First-principles data

LaMg6Sn2 (P4/mmm) was studied in DFT (r2SCAN), where its formation energy equals -0.29 eV per atom.
Within DFT (r2SCAN), Nb21S8 (No. 87) is found to have a formation energy of -0.67 eV per atom.
Within DFT (r2SCAN), calcite-type ScBO3 (R-3c) (no spin) is found to have a formation energy of -3.27 eV per atom.
Within DFT (r2SCAN), LiZnP (F-43m) is found to have a formation energy of -0.66 eV per atom.
Experiment gives Sb3Sc5 (Pnma) a formation enthalpy of -763.2 kJ/mol (powder, 298 K, high-temperature direct synthesis calorimetry). Sb3Sc5 (No. 62) was studied in r2SCAN+rVV10, where its formation energy equals -0.99 eV per atom.
Cd2Hg2Te5Zn (No. 119) was studied in r2SCAN+rVV10, where its formation energy equals -0.37 eV per atom.
Within r2SCAN+rVV10, Sc2SbS (Pnma) is found to have a formation energy of -1.65 eV per atom.
B2La5N6 (No. 12) was studied in DFT (r2SCAN), where its formation energy equals -1.54 eV per atom.